aurous sulfide [Pn-3m], under an applied pressure of 2 GPa by PBE → calculated band gap 2.0 eV
cubic boron monoarsenide [F-43m], (001) biaxial strain, ε = -2.4% by PBEsol → calculated band gap 0.8 eV [observed: unstrained BAs (cubic (zinc blende), F-43m): band gap 1.82 eV (single crystal, 300 K, UV-visible absorption)]